Formula; Symmetry; System; Theory; Volume [Å³/atom]; measured
Sc2N; P63mc; -; DFT-PBEsol; 15.7; -
Ti2Sn; P63/mmc; (0001) in-plane biaxial strain of -3%; r2SCAN+SOC; 17.3; unstrained Ti2Sn (P63/mmc): volume = 17.81 Å³/atom (diffraction)
NbO2F; Cc; -; HSE06+D3(BJ); 14.2; -
Zr2PtSi2; Immm; -; SevenNet-0 (machine-learned potential); 17.2; -
GeSi3O8; P2/m; -; DFT (LDA); 8.1; -
LaCd2; P6/mmm; -; PET-OMAD-S (machine-learned potential); 25.2; -
hawleyite (CdS); -; -; DFT-PBEsol; 24.9; volume = 24.81 Å³/atom (diffraction)
CuGaO2; I-42d; -; PET-OMat-S (machine-learned potential); 12.2; CuGaO2 (R-3m): volume = 11.32 Å³/atom (diffraction)
GaAlB2N4; Amm2; (001) in-plane biaxial strain of -1.5%; DFT-PBEsol; 8.0; -
HfSc2Mn3Ge3; Amm2; -; DFT-HSE06; 17.8; -
TaNbCuAl3; R3m; -; HISS; 14.9; -
SnGe2SiO8; P-4; -; DFT-r2SCAN; 16.8; -
Ni2CuZn5; I4/mmm; -; SG4; 12.2; -
MgLaSn2; P4/mmm; -; DFT-PBEsol; 26.0; -
ScAlN2; R3m; at 3 GPa; PET-OMAD-S (machine-learned potential); 12.1; -
Fr2K2OCl2; I4/mmm; -; DFT-PBEsol; 33.3; -
ZnGa4P4S; R3m; -; MACE-MPA-0 (machine-learned potential); 20.8; -
PbSnSSe; P2/m; -; HSEsol+SOC; 25.7; -
InB5P4As2; P3m1; -; PET-OMat-S (machine-learned potential); 14.7; -
InGa2N2As; P3m1; at 15 GPa; OFR2; 14.5; -
VZn3; P63/mmc; -; DFT-r2SCAN; 13.8; VZn3 (Pm-3m): volume = 14.24 Å³/atom (diffraction)
Mg4ZnCdO6; C2/m; -; DFT-PBEsol; 10.1; -
RbCdYCl6; P312; -; PET-MAD-S 1.6 (machine-learned potential); 33.0; -
K2NaRhI4Br2; C2/m; -; MACE-MPA-0+D3(BJ) (machine-learned potential); 34.3; -